Calculated properties

cubic Ba2IrTaO6 (barium iridium tantalum oxide) in Fm-3m, no. 225, (100) slab by r2SCAN → surface energy per unit area 1.39 J m⁻²
hexagonal tungsten disilicide in P6222, no. 180 by HSE06 → magnetization M 0.00 μ_B/atom
Sn6Sb4OTe in Cm, (131) surface by r2SCAN → surface energy per unit area 0.27 J m⁻²
Ta6Au3N2 in C2/m, (010) surface, slab: large by learned potential, on a structure that it relaxed and DFT didn't → MLIP adsorption energy of H (MLIP-relaxed structure, no DFT relaxation) -1.18 eV
tetragonal La2SnO2Cl in P4/nmm, no. 129 by r2SCAN+rVV10 → shear elastic modulus 34 GPa, Young's modulus E 89 GPa
trigonal PbZn2Re2TeO14 in P-31c, no. 163 by HSE06 → computed minimum direct band gap 3.38 eV, computed band gap with SOC 3.37 eV
tetragonal Cd4Ti8N7 (cadmium titanium nitride) in P4mm, no. 99 by r2SCAN (remark: the magnetic order is undecided) → magnetization M 0.02 μ_B/atom
tetragonal TiSiSe in P4/nmm, no. 129 by PBEsol → theoretical density 5.45 g/cm3, total DOS at the Fermi energy 0.22 per eV per atom
rhombohedral CsZr3CoP2S2 in R-3m, no. 166 by PBEsol → shear elastic modulus 54 GPa, Young's modulus E 138 GPa
hexagonal Ca2Th3Ge3 (calcium thorium germanide) in P63/mcm, no. 193 by PBEsol → E_f -0.56 eV per atom
monoclinic Cu2SiTeSe2 in Cc, no. 9 by the study of doping limits (r2SCAN+rVV10, against HSE06's band edges) → p-type dopability limit above the valence band edge -0.70 eV, E_C − E_F at the n-type doping limit 1.08 eV
hexagonal Nb3W2Si3C in P63/mcm, no. 193 by r2SCAN+rVV10 → theoretical density 9.81 g/cm3, cohesive energy of the solid 7.13 eV per atom, total DOS at the Fermi energy 0.536 per eV per atom
monoclinic La8Sn3BiON2F in P21, no. 4 by r2SCAN → E_f -1.66 eV per atom
Y5Rh2Pd13 in P4/mmm, interstitial B by r2SCAN → E_b of one added B atom 3.15 eV, effective volume of one added boron atom 4.6 Å³, change in total magnetization of the cell upon insertion of one B atom 2.95 μ_B
triclinic ZnGa19Nb4PO40 in P1, no. 1 by r2SCAN → E_f -2.18 eV per atom
orthorhombic Ni12Ge12H in Amm2, no. 38, spin-paired calculation by r2SCAN → E_f -0.20 eV per atom
trigonal Ti2Al2N (titanium aluminum nitride) in P-3m1, no. 164 by PBEsol → computed band gap E_g 0.00 eV
trigonal Pd-Ag-Au compound PdAg4Au7 in P-3m1, no. 164 by r2SCAN → magnetization M 0.00 μ_B/atom
monoclinic germanium arsenide by HSE06 → computed band gap E_g 0.74 eV [observed: band gap = 0.8 eV (monoclinic layered, single crystal, 77 K, scanning tunnelling spectroscopy)]
BaFe2Al9 in P6/mmm by r2SCAN → magnetization M 0.00 μ_B/atom
triclinic BiNiF6 (bismuth nickel fluoride) in P-1, no. 2 by r2SCAN → bulk elastic modulus 16 GPa
trigonal KGa5Ge3Si12Se4 in P-3m1, no. 164 by r2SCAN+rVV10 → E_f -0.27 eV per atom
hexagonal Laves phase PrOs2(0001) slab by r2SCAN+rVV10 → E_vac − E_F 2.54 eV
tetragonal Ca3Mg2RuO3 (calcium magnesium ruthenium oxide) in P4/mmm, no. 123 by r2SCAN+rVV10 → volume per atom 14.7 A^3/atom